Calculated properties

When AlBP2 in P-4m2 (-0.75% biaxial strain in the (110) plane) is calculated with PBE, the theoretical band gap is 0.66 eV. Measurements on HfNiSn (F-43m) find a band gap of 0.49 eV (roughly, above 200 K, from the activation of conduction, on a single crystal). We ran GW (G0W0 from PBE) on HfNiSn half-Heusler (+1.2% biaxial strain in the (001) plane) and found that its theoretical band gap is 0.85 eV. When Pd3Sn in Pm-3m (on the lattice of Ni3Sn) is calculated with PBEsol, the theoretical band gap is 0.00 eV. We ran LDA on YCdPb in F-43m and found that its theoretical band gap is 0.00 eV. In experiments on unstrained ZnS0.5Te0.5 (alloy), the band gap is 2.36 eV. We ran HSE06@PBE on Zn2STe in P3m1 (+3% biaxial strain in the (0001) plane) and found that its theoretical band gap is 1.09 eV. In the lab, unstrained SnO2 (P42/mnm) shows a band gap of 3.5 eV (approximate). We ran HSE06@PBE on rutile SnO2 (-2.4% biaxial strain in the (001) plane) and found that its theoretical band gap is 2.95 eV. Experiment gives unstrained InP (F-43m) a band gap of 1.35 eV (300 K). When cubic InP in F-43m (-0.75% biaxial strain in the (111) plane) is calculated with HSE06@PBE, the theoretical band gap is 1.36 eV. When BaAgTeF in P4/nmm is calculated with HSE06@PBE, the theoretical band gap is 2.56 eV. We ran PBE+SOC on ZrHfCN in P4/mmm (on the lattice of TiHfCN) and found that its theoretical band gap is 0.00 eV. In experiments on BaS (Fm-3m), the band gap is 3.81 eV (NaCl structure, 2 K, indirect, X-Gamma). We ran PBE0 on rock-salt BaS in Fm-3m and found that its theoretical band gap is 3.79 eV. Measurements on AlSb (F-43m) find a band gap of 1.6 eV (zincblende, 0 K). We ran GLLB-SC on B3 AlSb and found that its theoretical band gap is 2.02 eV. Experiment gives unstrained LuH2 (cubic fluorite, Fm-3m) a band gap of 0 eV (metallic, no gap). We ran vdW-DF-cx on fluorite-type LuH2 in Fm-3m (+1.5% biaxial strain in the (001) plane) and found that its theoretical band gap is 0.00 eV. We ran PBEsol on TiTaC2 in P4/mmm (on the lattice of ZrTaC2) and found that its theoretical band gap is 0.00 eV. Experiment gives unstrained GaN (P63mc) a band gap of 3.39 eV (bulk). We ran HSE06@PBE on wurtzite GaN in P63mc (+1.5% biaxial strain in the (0001) plane) and found that its theoretical band gap is 3.00 eV. In the lab, HgTe (F-43m) at ambient pressure shows a band gap of 0 eV (a semimetal, at an unstated temperature). We ran PBE+D3(BJ) on HgTe in F-43m (at 8 GPa) and found that its theoretical band gap is 0.00 eV. When B2NP in P-4m2 is calculated with GW (G0W0 from PBE), the theoretical band gap is 2.14 eV. When MgGeN2 (Pna21) is measured, the band gap is 4.28 eV (film, optical transmittance). When MgGeN2 in P3m1 (+3% biaxial strain in the (0001) plane) is calculated with HSE06, the theoretical band gap is 1.03 eV. When Be3ZnSe4 in P-43m is calculated with PBE0@PBE, the theoretical band gap is 4.21 eV. We ran PBE on rock-salt HfC in Fm-3m and found that its theoretical band gap is 0.00 eV. As measured, unstrained CdTe (F-43m) has a band gap of 1.5 eV (bulk). We ran PBEsol on zinc-blende CdTe in F-43m (-1.5% uniaxial strain along [001]) and found that its theoretical band gap is 0.58 eV. When In2AlAs3 in I-4m2 is calculated with GW (G0W0 from PBE), the theoretical band gap is 0.99 eV. In experiments on GaAs (sphalerite, F-43m) at ambient pressure, the band gap is 1.43 eV (at Γ). We ran RPBE on ZB GaAs (at 4 GPa) and found that its theoretical band gap is 0.92 eV. We ran GW (G0W0 from PBE) on CdZnS2 in P3m1 and found that its theoretical band gap is 2.42 eV. We ran HSE06@PBE on GaAl2P2Sb in P3m1 and found that its theoretical band gap is 0.80 eV.